Formula  Symmetry  Case  Method  Remark  Result  experiment
Cl6HfTi  Fm-3m, #225  -  PBEsol+DMFT  -  calculated band gap 1.2 eV  -
AlB2-type titanium diboride  -  [1-100], [11-20] shear strain component = +2.25%  LDA  -  calculated band gap 0.0 eV  unstrained TiB2 (P6/mmm): band gap 0 eV (a metal, no gap)
In4Al2NAs5  P3m1  -3% biaxial strain in the (0001) plane, other dimensions held  PET-OMat-S (machine-learned potential)  -  energy relative to the unstrained cell 20.19 meV/atom; mean in-plane stress, positive in tension -4.573 GPa  -
AsGa3In2P4  Cm, #8  -1% axial strain in the [100] direction  r2SCAN  -  volume 23 Å³/atom  -
NiP3Si2  Cm, #8  ordered Imm2 structure  PBEsol  -  volume 17 Å³/atom  -
SnC2O4  C2/c  -1.5% biaxial strain in the (001) plane  vdW-DF-cx  doubtful  electron effective mass 4.06 m_e  -
C6H16O14  P-1, #2  -  r2SCAN+D3(BJ)  -  calculated smallest direct gap 5.901 eV  -
B4Rh2Ta  Immm, #71  lattice fixed to that of TaCo2B4  PBEsol  -  density of states within about 0.2 eV of the Fermi level 0.182 states/eV per atom; shear modulus (Hill average) 252.8 GPa; Young's modulus (Hill average) 653.2 GPa; Poisson's ratio (Hill average) 0.292; longitudinal speed of sound in a polycrystal 8.357 km/s; transverse speed of sound in a polycrystal 4.530 km/s  -
Bi2HfO6Sr  R3, #146  -  r2SCAN  -  volume 16 Å³/atom  -
MoS4Sn  Pmma, #51  -  r2SCAN  doubtful: the cell's symmetry or starting geometry may have kept it from a lower structure  density of states within about 0.4 eV of the Fermi level 0.308 states/eV per atom  -
Mn(dca)2  P42/mnm, #136  -  PET-OMat-S+D3(BJ) (machine-learned potential)  not the ground state; without LO-TO splitting  highest zone-center phonon 2293 cm-1  -
BaNiP4Pd  I-4m2, #119  -1.5% uniaxial deformation along [100], cell otherwise fixed  r2SCAN+rVV10  -  density of states within about 0.2 eV of the Fermi level 0.334 states/eV per atom; energy relative to the unstrained cell 1.253 meV/atom; uniaxial stress, positive in tension -1.600 GPa  -
AlN2OTa  P4mm, #99  at p = 10 GPa  HSE06  -  bulk modulus 124 GPa  -
copper germanium selenide  Cc, #9  +0.5% axial strain in the [100] direction  PET-OMat-S (machine-learned potential)  -  volume 22 Å³/atom  unstrained Cu2GeSe3 (Cc): volume 21.48 Å³/atom (293 K, diffraction)
Ag2AuSn4  C2/m, #12  -  r2SCAN  -  elastic Debye temperature 157.4 K  -
SrLa2Se2F4  I4/mmm  -  OFR2  -  hole mass (harmonic mean over directions) 0.570 m_e  -
CuGe6Pt3  R-3m, #166  +1% axial strain in the [0001] direction  MACE-MPA-0 (machine-learned potential)  -  volume 18 Å³/atom  -
Cu2MoTi3  P-3m1, #164  -  PET-OMat-S (machine-learned potential)  -  volume 15 Å³/atom  -
Cl6In2KY  R3, #146  [1-100], [0001] shear strain component = +1.5%  PBEsol  -  hole mass (harmonic mean over directions) 2.699 m_e; energy relative to the unstrained cell 0.129 meV/atom; shear stress 0.089 GPa  -
Al2STe  P4/mmm, #123  lattice fixed to that of Ga2TeS  WC  -  density of states within about 0.2 eV of the Fermi level 0.346 states/eV per atom; mean Fermi velocity 8.649 10⁵ m/s  -
lithium trichlorostannate  Pm, #6  -  r2SCAN  -  electron effective mass 0.64 m_e  -
Fe2GeSbZr2  I-42d, #122  in the ferromagnetic phase  PBEsol  -  formation energy -0.4 eV/atom  -
Ag4F2Se  I4/mmm, #139  -  vdW-DF-cx  -  calculated smallest direct gap 1.868 eV  -
AgC5N6H3  P21/c, #14  -1.2% axial strain in the [001] direction  DD-r2SCANH  -  calculated band gap 3.9 eV  -